First-principles data

According to PBE+D3(BJ), HfO2 [P-3m1] has a cell volume per atom of 13.9 Å³/atom. In experiments on HfO2 (P21/c), the volume is 11.53 Å³/atom (diffraction). According to EAM (force field), Al₂CoCu₂ [R3m, no. 160] has a cell volume per atom of 13.6 Å³/atom. At the MACE-MPA-0 (machine-learned potential) level, HfO₉Sr₃Ti₂ [P-3m1, no. 164] (+1.5% biaxial strain in the (0001) plane) shows a cell volume per atom of 13.1 Å³/atom. According to r2SCAN meta-GGA, C₅Hf₂Ta₃ [R-3m, no. 166] has a cell volume per atom of 11.6 Å³/atom. At the DFT (PBEsol) level, AlGa₃O₆ [Cm, no. 8] (-1.5% biaxial strain in the (001) plane) shows a cell volume per atom of 10.0 Å³/atom. According to PET-OMat-S (machine-learned potential), Ge₂La₂Mg [P4/mbm, no. 127] has a cell volume per atom of 26.2 Å³/atom. According to PET-OMat-S (machine-learned potential), Ge₂N₂O [Cmc2₁, no. 36] (-1.6% biaxial strain in the (001) plane) has a cell volume per atom of 13.9 Å³/atom. In the lab, unstrained Ge2N2O (Cmc21) shows a volume of 13.68 Å³/atom (diffraction). At the PET-OMAD-S (machine-learned potential) level, GeSb2S4 [I-4m2] shows a cell volume per atom of 22.4 Å³/atom. At the DFT (PBE) level, Hf₂O₈VW [C2/m, no. 12] shows a cell volume per atom of 12.0 Å³/atom. At the DFT (PBEsol) level, GeSi [Cm, no. 8] shows a cell volume per atom of 21.5 Å³/atom. At the DFT (PBE) level, SSeZn₂ [P3m1, no. 156] (-4.5% biaxial strain in the (0001) plane) shows a cell volume per atom of 20.5 Å³/atom. According to r2SCAN meta-GGA, WSiC2 [P63mc] has a cell volume per atom of 11.7 Å³/atom. At the PBE+D3(BJ) level, Cd₃S₄Zn [Cm, no. 8] shows a cell volume per atom of 23.8 Å³/atom. According to DFT-LDA, CN₄Ti₄W [P3m1, no. 156] (remark: doubtful) has a cell volume per atom of 9.6 Å³/atom. According to SevenNet-l3i5 (machine-learned potential), A-type yttria [P-3m1, no. 164] has a cell volume per atom of 13.9 Å³/atom. Experiment gives Y2O3 (Ia-3) a volume of 14.87 Å³/atom (diffraction). At the DFT (PBEsol) level, alpha-titanium [P6₃/mmc, no. 194] shows a cell volume per atom of 16.7 Å³/atom. Experimentally, it has a volume of 17.66 Å³/atom (diffraction). According to PET-MAD-S 1.6+D3(BJ) (machine-learned potential), HfSeS [P-3m1] has a cell volume per atom of 23.7 Å³/atom. According to DFT (PBE), copper [I4/mmm, no. 139] (at 9 GPa) has a cell volume per atom of 11.4 Å³/atom. In experiments on Cu (Fm-3m) at ambient pressure, the volume is 11.50 Å³/atom (diffraction). At the DFT (PBEsol) level, corundum-type gallium(III) oxide (+2.4% uniaxial strain along [11-20]) shows a cell volume per atom of 9.8 Å³/atom. In the lab, unstrained Ga2O3 (C2/m) shows a volume of 10.44 Å³/atom (273 K, diffraction). According to MACE-MPA-0 (machine-learned potential), IrRu₅ [P-6m2, no. 187] (+1.6% uniaxial strain along [1-100]) has a cell volume per atom of 14.1 Å³/atom. At the DFT-LDA level, InGaN2 [R3m] (at 1 GPa) shows a cell volume per atom of 13.1 Å³/atom. At the DFT (PBEsol) level, Cs2AgYBr6 [Fm-3m] shows a cell volume per atom of 34.1 Å³/atom. According to DFT (PBEsol), BrCsI₅RbSi [Imm2, no. 44] (+2.4% biaxial strain in the (001) plane) has a cell volume per atom of 39.4 Å³/atom. According to DFT (PBEsol), Al₄NPSb₂ [R3m, no. 160] has a cell volume per atom of 21.7 Å³/atom. At the DFT (PBE) level, Ge₃N₈Si₃ [C2, no. 5] shows a cell volume per atom of 10.6 Å³/atom. At the DFT (PBEsol) level, HgK₄P₂ [R-3m, no. 166] shows a cell volume per atom of 34.9 Å³/atom. Experiment gives it a volume of 35.78 Å³/atom (diffraction). At the SevenNet-l3i5 (machine-learned potential) level, ClMgPV [P4/mmm, no. 123] (-2.25% biaxial strain in the (001) plane) (remark: doubtful: it relaxed to a cell whose proportions differ from the given one's by over 8%) shows a cell volume per atom of 18.2 Å³/atom. According to DFT (PBE), SeSn₂Te [R-3m, no. 166] has a cell volume per atom of 30.1 Å³/atom. At the PET-MAD-S 1.6+D3(BJ) (machine-learned potential) level, AlN₂Y [R-3m, no. 166] shows a cell volume per atom of 11.2 Å³/atom. At the GFN1-xTB (tight binding) level, AlAsGaP [Pm, no. 6] (-3% uniaxial strain along [010]) shows a cell volume per atom of 21.9 Å³/atom. According to PET-MAD-S 1.6 (machine-learned potential), AlC₂Zr₃ MAX phase has a cell volume per atom of 16.0 Å³/atom. At the PET-OMat-S+D3(BJ) (machine-learned potential) level, N₈Si₃Zr₃ [R-3m, no. 166] shows a cell volume per atom of 10.9 Å³/atom.